| Compound | Space group | Case | Theory | Remark | Atomic volume [A^3/atom] | experiment |
|---|---|---|---|---|---|---|
| orthorhombic Zn2Hg2SSeTe2 | Cmm2 | - | GGA-PBEsol | - | 27 | - |
| TiWGe2Si2 | F222 | - | optPBE-vdW | - | 15 | - |
| monoclinic potassium silver zinc oxide KAgZn3O4 | Cm | +0.8% biaxial strain parallel to (010) | r²SCAN | - | 14 | - |
| rhombohedral tin cadmium sulfide SnCdS2 | R-3m | - | HSE | - | 22 | - |
| tetragonal ordered MgSe0.2Te0.8 | I-4m2 | - | MACE-MPA-0 (machine-learned potential) | - | 33 | - |
| 1T-VTe2 | P-3m1 | -3% biaxial strain parallel to (0001) | DFT-LDA | doubtful | 24 | unstrained VTe2 (C2/m): volume 24.47 Å³/atom (diffraction) |
| tetragonal intermetallic Ag3CuAl4 | P4/mmm | - | HSE | - | 16 | - |
| orthorhombic lead cadmium tin selenide PbCdSn2Se4 | Pmmm | - | HSE | - | 27 | - |
| YCu3P | P4mm | - | mBEEF | - | 15 | - |
| orthorhombic intermetallic Ag2ZnIn | Fmmm | - | GGA-PBEsol | - | 17 | - |
| hexagonal Na3Ba3P2Sb | P-62m | - | mBEEF | doubtful: the cell isn't fully relaxed | 30 | - |
| hexagonal Ta4SiC2Sb | P-6m2 | - | SevenNet-l3i5 (machine-learned potential) | - | 15 | - |
| trigonal barium zirconium tin oxide Ba3Zr2SnO9 | P-3m1 | - | r²SCAN | - | 15 | - |
| cubic intermetallic AuLi | P213 | - | HSE12 | - | 16 | - |
| L10 AuCu | P4/mmm | -1% uniaxial strain parallel to [100] | EAM (force field) | - | 14 | unstrained AuCu (P4/mmm): volume 14.39 Å³/atom (diffraction) |
| trigonal BaTiP2S8 | P-3 | +4.5% biaxial strain parallel to (0001) | PET-OMat-S+D3(BJ) (machine-learned potential) | - | 22 | - |
| trigonal In3Al3N2Sb4 | P3m1 | - | r²SCAN+SOC | - | 25 | - |
| cubic tin silver germanide SnAgGe | F-43m | - | GGA-PBEsol | - | 22 | - |
| monoclinic Mo2W2Se3S5 | Cm | - | rVV10 | - | 20 | - |
| tetragonal tin cadmium selenide SnCd4Se5 | I-4 | +1% biaxial strain parallel to (001) | PET-MAD-S 1.6 (machine-learned potential) | - | 31 | - |
| trigonal thallium cadmium rhodium fluoride TlCdRhF6 | P312 | - | rMS-RPBEl | - | 20 | - |
| trigonal GeS2 | P3121 | -1.5% biaxial strain parallel to (0001) | r²SCAN | - | 23 | unstrained GeS2 (I-42d): volume 22.88 Å³/atom (diffraction) |
| cubic intermetallic Pd7Au | Fm-3m | - | HSE | - | 15 | - |
| trigonal calcium ruthenium sulfide CaRu2S6 | P-31m | - | GGA-PBEsol | - | 18 | - |